r2SCAN gives SnZnMgO4 in P4_322 a formation energy per atom of -2.14 eV atom⁻¹.
r2SCAN gives the (2 0 1) facet of Cu7Ni5 in Cmmm a surface energy per unit area of 1.81 J m-2.
band alignment in G0W0 (on r²SCAN's bands) predicts that the (1 1 0) facet of Ti2Er2O7 pyrochlore (remark: 4f levels left out) has an IP (G0W0) of 7.28 eV, a G0W0 electron affinity of 2.50 eV, a G₀W₀ band-edge margin for HER at pH 7 of 1.53 eV, a hole driving force for water oxidation (G0W0, pH 7) of 2.03 eV and a min(HER margin, OER margin) at pH = 7 (G0W0, lowest-energy facet) of 1.53 eV.
r2SCAN predicts that the (3 0 1) facet of W4Nb4Ta in I4/mmm has a work function of 4.66 eV.
r2SCAN gives Zn2SrP2 in P-3m1 a r2SCAN-calculated ε_inf of 9.53.
r2SCAN predicts that MnP-type RhGe has a formation energy per atom of -0.56 eV atom⁻¹. Measurements on it find a formation enthalpy of -113.8 kJ/mol, or -0.5897 eV/atom (direct synthesis calorimetry).
r2SCAN gives CrGe2 in P6222 an elongation of the Wulff polyhedron of 1.01, a Wulff shape flatness of 1, an average surface energy γ_avg of the Wulff particle of 0.748 J m-2, a formation energy of a 5 nm nanoparticle of 0.271 eV atom⁻¹ and a particle sphericity from the Wulff construction of 0.96.
r2SCAN gives the (310) surface of Zr8O3N2 in C2/m a work function of 3.10 eV.
an optimally tuned hybrid (PBE-based) predicts that AuCs2PS4 in Pbcm has an optimally tuned short-range exact-exchange fraction of 34.9 % and a ⟨r²⟩ − ⟨r⟩² of the Wannier function used for tuning of 2.52 Å².
RPBE gives the (001) surface of YIr4B4 in P42/nmc (remark: on (001), nearest to Ir and Y) a dissociative chemisorption energy of CH4 with fragments on neighbouring sites at the RPBE level of 0.35 eV.
r²SCAN+rVV10 gives the (510) surface of AgZn3InS5 in C2221 a surface energy per unit area of 0.61 J m-2.
r2SCAN gives In7Ba2Ge in P-4m2 a formation energy per atom of -0.47 eV atom⁻¹.